Simulation summary

Within PET-OMAD-S (machine-learned potential), 8H-silicon carbide (+0.5% uniaxial strain along [1-100]) is found to have a volume of 10 Å3/atom. As measured, unstrained SiC (8-layer polytype, P63mc) has a volume of 10.34 Å³/atom (diffraction).
CuAu-type copper indium diselenide (+3% uniaxial strain along [001]) was studied in optB88-vdW, where its strain energy equals 2.265 meV atom⁻¹ and its uniaxial stress (tension positive) equals 0.947 GPa.
rock-salt cesium bromide in Fm-3m (-3% biaxial strain in the (001) plane) was studied in MACE-MPA-0 (machine-learned potential), where its lowest q = 0 optical phonon frequency ν_opt (minus sign if imaginary) equals 63.10 cm⁻¹.
Within PBE, Ti3PtS8 in R-3m is found to have a c33 of 73.01 GPa, a c44 of 17.79 GPa, a Poisson's ratio (Hill) of 0.253, a longitudinal sound velocity vl (polycrystalline) of 4.316 km/s, a transverse wave speed cT in a polycrystalline solid of 2.481 km/s and an elastic Debye temperature θD of 302.9 K.
zirconium carbide (ZrC) in P63mc (-1% biaxial strain in the (0001) plane) was studied in PBEsol, where its volume equals 16 Å3/atom. In the lab, unstrained ZrC (Fm-3m) shows a volume of 12.98 Å³/atom (298 K, diffraction).
Within vdW-DF, MnAu in Pm-3m is found to have a volume of 18 Å3/atom.
Within PBEsol, H2TeO3 in P1 is found to have a reciprocal of the direction-averaged inverse hole effective mass of 2.470 m_0.
Within PBEsol, MoSiC2 in P3m1 (+3% biaxial strain in the (10-10) plane) is found to have an average vF of 3.545 10⁵ m/s, a strain energy of 27.71 meV atom⁻¹ and a mean in-plane stress σ∥ (positive = tensile) of 12.51 GPa.
Within PBEsol, a sheet of indium(I) bromide (InBr) is found to have a calculated lowest direct band-gap energy E_dir of 2.351 eV.
Within LDA, SrHf5 in P2/m (+2.25% uniaxial strain along [010], other dimensions held) is found to have a calculated bandgap energy of 0.0 eV.
Within PBEsol, Sn3PtS7Se in R3m (+0.5% uniaxial strain along [0001]) is found to have a reciprocal of the direction-averaged inverse hole effective mass of 0.876 m_0, a strain energy of 0.167 meV atom⁻¹ and a uniaxial stress (tension positive) of 0.468 GPa.
ScGaN2 in P3m1 was studied in AM05, where its calculated bandgap energy equals 2.2 eV.
aluminum sulfide (Al2S3) in R3 was studied in PBEsol (remark: doubtful), where its electron band mass equals 0.45 m_0.
Within revTPSS, aluminum nitride (AlN) in P63/mmc (remark: without LO-TO splitting) is found to have a highest phonon wavenumber at q = 0 (without LO–TO splitting) of 783 cm⁻¹. As measured, AlN (F-43m) has a highest zone-centre phonon of 646 cm⁻¹ (film, infrared spectroscopic ellipsometry).
A sheet of tantalum diselenide (TaSe2) (on the lattice of MoSe2) was studied in rev-vdW-DF2, where its workfunction equals 5.3 eV.
Within PBEsol, HZO (HfZrO4) in P-4m2 (-3% biaxial strain in the (001) plane) is found to have a strain energy of 39.15 meV atom⁻¹ and a mean in-plane stress σ∥ (positive = tensile) of -19.48 GPa.
Within PBEsol, Sc2O3 in P-3m1 (+3.6% uniaxial strain along [11-20]) is found to have a strain energy of 1.355 meV atom⁻¹ and a uniaxial stress (tension positive) of 1.606 GPa.
SmY in P63/mmc was studied in MACE-MPA-0 (machine-learned potential) (remark: not the ground state; without LO-TO splitting), where its highest phonon wavenumber at q = 0 (without LO–TO splitting) equals 112 cm⁻¹.
Within SevenNet-0+D3(BJ) (machine-learned potential), BaAl2SnO6 in R32 is found to have a heat of formation of -2.4 eV/atom.
TiSSe in P3m1 (on the lattice of HfSSe) was studied in RPBE, where its calculated bandgap energy equals 0.2 eV.
AuInAsI in P3m1 was studied in rSCAN, where its density of electronic states g(E) within roughly 0.2 eV on either side of the Fermi level equals 0.511 states/eV per atom and its average vF equals 4.975 10⁵ m/s.
B2S2Te in I41md (-2.4% uniaxial strain along [110]) was studied in PBE, where its lattice parameter a equals 6.203 angstrom, its unit-cell edge length c equals 8.766 angstrom, its ρ_calc equals 4.203 g/cm^3, its average nearest-neighbor distance equals 2.006 angstrom, its distance from tellurium to the closest atom in its first coordination shell equals 2.255 angstrom and its distance from Te to its farthest first-shell neighbor equals 2.255 angstrom.
Mg2Cd2CaZnS6 in Cm was studied in r2SCAN, where its heat of formation equals -1.3 eV/atom.
Cs2NaAuCl6 in I4/mmm (-1.2% biaxial strain in the (110) plane) was studied in MACE-MPA-0+D3(BJ) (machine-learned potential), where its strain energy equals 1.189 meV atom⁻¹ and its mean in-plane stress σ∥ (positive = tensile) equals -0.541 GPa.
Within PBE+U, CoZnO2 in P3m1 (no spin) is found to have a density of electronic states g(E) within roughly 0.4 eV on either side of the Fermi level of 0.391 states/eV per atom and an energy difference ΔE relative to the calculation started from ferromagnetic (FM) order of 2550 meV per Co atom.
Within PBEsol, a sheet of GaTe (+1% uniaxial strain in its plane, at right angles to a shortest lattice vector) is found to have an ionization potential (IP) of 5.0 eV.
Within PBE, Y6ScGaN8 in C2/m (+1% uniaxial strain along [001]) is found to have an electron band mass of 0.22 m_0.
Y2AlP3 in P-6m2 was studied in WC, where its density of electronic states g(E) within roughly 0.2 eV on either side of the Fermi level equals 0.203 states/eV per atom.
Within SevenNet-0 (machine-learned potential), LiBGeO4 in I-4 (-2.4% biaxial strain in the (001) plane) is found to have a lowest q = 0 optical phonon frequency ν_opt (minus sign if imaginary) of 218.9 cm⁻¹.
Within PET-OMat-S (machine-learned potential), iron vanadate (FeVO4) in Cmmm is found to have a volume of 10 Å3/atom. In experiments on FeVO4 (Cmcm), the volume is 11.86 Å³/atom (diffraction).
A sheet of SnSeTe was studied in PBE, where its density of electronic states g(E) within roughly 0.2 eV on either side of the Fermi level equals 0.744 states/eV per atom.
Sc3AlN4 in R-3m was studied in PBEsol, where its heat of formation equals -1.9 eV/atom.